Calculated properties

| Formula | Space group | System | Method | Remark | Result | lab value |
|---|---|---|---|---|---|---|
| C40 Sn2Hf | - | - | PET-MAD-S 1.6 (machine-learned potential) | - | volume 22.2 Å³ per atom | - |
| tantalum niobium phosphide TaNb2P3 | Cc | (010)-oriented surface, thickness t = 7.0 Å | DFT-PBEsol | - | mean distance to the nearest neighbour 2.440 Å; distance between the film's outermost nuclei 6.108 Å; shortest distance between two atoms 2.364 Å | - |
| scandium iridium silicide Sc4Ir7Si6 | Im-3m | neutral vacancy on the Ir sublattice (VIr) (6-fold site), supercell size: 34 atoms, reference: pure elements | LAK | doubtful: it includes the strain energy of another functional's geometry | formation energy 6.15 eV | - |
| fluorite strontium difluoride | - | neutral vacancy on the Sr sublattice (VSr), simulation box of 24 atoms | DFT (LDA) | - | net spin moment of the cell 2 μB; largest spin moment on one atom 0.173 μB | - |
| scandium indium aluminum oxide Sc2InAlO6 | R3 | Ge-on-Al substitution (GeAl), 1 out of 4 | DFT-PBE | doubtful: it includes the strain energy of another functional's geometry | substitution energy 5.34 eV | - |
| scandium copper sulfide ScCuS2 | P3m1 | (11-20)-oriented surface, thickness t = 3.8 Å | DFT-HSE06 | - | calculated smallest direct gap 2.805 eV | bulk ScCuS2 (P3m1): smallest direct gap = 2.3 eV (optical absorption) |
| vanadium platinum silicide VPtSi | F-43m | (110)-oriented surface, thickness t = 4.1 Å | DFT-PBE | - | mean distance to the nearest neighbour 2.414 Å; distance between the film's outermost nuclei 2.039 Å; shortest distance between two atoms 2.396 Å | - |
| InS | R3m | sheet, 1 layer | HSE06@PBE | - | calculated smallest direct gap 2.717 eV | bulk InS (Pnnm): smallest direct gap = 2.44 eV (single crystal, 300 K, optical measurements) |